Computed values

rhombohedral Ti₂Ag₃CO₂ (space group R-3m) by DFT (PBEsol) → E_f -1.23 eV per atom
monoclinic W₂TeS₃ (space group Pm) by r2SCAN+rVV10 → E_f -0.68 eV per atom
rhombohedral iron aluminum oxide (FeAl₃O₆) (space group R3) by r2SCAN+U → E_f -2.94 eV per atom
orthorhombic beryllium tantalum telluride (BeTaTe) (space group Cmcm) by DFT (r2SCAN) → E_f -0.31 eV per atom
orthorhombic intermetallic Sr₂Pb (space group Cmce) by DFT (r2SCAN) → E_f -0.69 eV per atom
orthorhombic barium phosphide (Ba₅P₄) (space group Cmce) by r2SCAN+rVV10 → E_f -1.29 eV per atom
stannite Cu₂ZnGeTe₄ by r2SCAN+rVV10 → E_f -0.20 eV per atom
tetragonal lithium beryllium vanadium nitride (LiBe₄V₃N₈) (space group P-4) by DFT (r2SCAN) → E_f -1.02 eV per atom
tetragonal Zr₂CN (space group I4₁/amd) by DFT (r2SCAN) → E_f -1.53 eV per atom
NaPbMgInSe4 (space group P2/m) by DFT (r2SCAN) → E_f -1.00 eV per atom
hexagonal hafnium titanium oxide (HfTi₅O₆) (space group P-62m) by DFT (r2SCAN) → E_f -2.79 eV per atom
orthorhombic NaAl(CN₂)₂ (space group Pnma) by r2SCAN+rVV10 → E_f -0.57 eV per atom
RuAsSe (space group P-1) by r2SCAN+rVV10 → E_f -0.53 eV per atom
rhombohedral MoSi₁₂As₆ (space group R-3), no spin by DFT (r2SCAN) → E_f 0.16 eV per atom
rhombohedral lanthanum copper bismuth antimonide (La₃Cu₃BiSb₃) (space group R3c) by DFT (r2SCAN) → E_f -0.91 eV per atom
KDyF4 (space group P4/mmm) by DFT (r2SCAN) → E_f -4.03 eV per atom
Pd4GaTh2O3 (space group I4/mmm) by DFT (r2SCAN) → E_f -2.18 eV per atom
rhombohedral Sr₂N (strontium subnitride) (space group R-3m) by optB86b-vdW → E_f -0.69 eV per atom
double perovskite barium manganese tungstate by r2SCAN+U → E_f -2.79 eV per atom
Y4In3Te9 (space group R-3m) by vdW-DF3-opt2 → E_f -0.94 eV per atom
LiNbO3 (space group Pna21) by hybrid DFT (HSE06) → E_f -2.63 eV per atom [measured: LiNbO3 (rhombohedral, R3c): formation enthalpy = -1342 kJ/mol (powder, 298 K, oxide melt solution calorimetry with thermochemical cycle)]
rhombohedral Sr₈LaY₇Te₄S₁₂ (space group R3m) by DFT (PBEsol) → E_f -1.98 eV per atom
Mg3Cd4SnTe8 (space group R3m) by r2SCAN+rVV10 → E_f -0.61 eV per atom
pucherite (bismuth vanadate) by r2SCAN+U → E_f -2.04 eV per atom
monoclinic Li₂ZnSiS₄ (space group Pc), no spin by r2SCAN+rVV10 → E_f -1.18 eV per atom
La6OsTe2 (space group P-62m) by r2SCAN+rVV10 → E_f -0.87 eV per atom
hexagonal ZrN (zirconium nitride) (space group P6₃/mmc) by DFT (r2SCAN) → E_f -1.89 eV per atom [measured: ZrN (Fm-3m): formation enthalpy = -365.5 kJ/mol (298 K)]
orthorhombic ZnSiS₃ (space group C222₁) by r2SCAN+rVV10 → E_f -0.83 eV per atom
monoclinic mercury cadmium zinc antimonide (HgCd₂ZnSb₄) (space group P2₁) by hybrid DFT (HSE06) → E_f -0.07 eV per atom
KSrCu2Sb2 (space group P-3m1) by r2SCAN+rVV10 → E_f -0.56 eV per atom
rhombohedral calcium nickel aluminum germanide (CaNiAl₄Ge₂) (space group R-3m) by DFT (r2SCAN) → E_f -0.47 eV per atom
monoclinic lithium titanium tungsten nitride (Li₂TiWN₄) (space group Pc) by DFT (r2SCAN) → E_f -1.08 eV per atom